First-principles data

* CoInSi (space group P21/m), (010) in-plane biaxial strain of +2%: r²SCAN+rVV10 computed E_gap 0.00 eV
* CoRhAg2Te8 (space group C2/m): HSE06 computed E_gap 0.00 eV
* ZrRuZnIn (space group F-43m), in the ZrCoZnIn lattice: r2SCAN computed E_gap 0.00 eV
* Mg3Zn4Se7 (space group R3): r²SCAN+rVV10 computed E_gap 2.44 eV
* Ru (space group R-3m): optB86b-vdW computed E_gap 0.00 eV; vs experiment: Ru (P63/mmc): band gap = 0 eV (a metal, no gap)
* Ti2PdAu (space group Fm-3m), in the Sc2PdAu lattice: LDA computed E_gap 0.00 eV
* InGaAl2Sb4 (space group P-4m2): r²SCAN0 computed E_gap 1.84 eV
* HfO2 (space group Pa-3), in the PtO2 lattice: HISS computed E_gap 6.68 eV; vs experiment: unstrained HfO2 (monoclinic, P21/c): band gap = 5.7 eV
* Sr6Ag3AlSn2 (space group C2), -1% uniaxial strain along [001]: r2SCAN computed E_gap 0.00 eV
* AgP2 (space group P21/c): HSE06 computed E_gap 1.23 eV
* BeZnSe2 (space group Pna21): B1WC computed E_gap 3.55 eV
* In3AlAs3N (space group R3m): HSE06 computed E_gap 0.00 eV